Compound	Symmetry	System	Theory	Volume [Å³ per atom]	measured
Cu3 S4 Sb1	No. 215	-3% (110) biaxial strain	SevenNet-l3i5 (machine-learned potential)	21	unstrained Cu3 S4 Sb1 (I-42m): volume 19.55 Å³/atom (diffraction)
lithium thallium oxide LiTlO	No. 12	-	HSE06+D3	16	-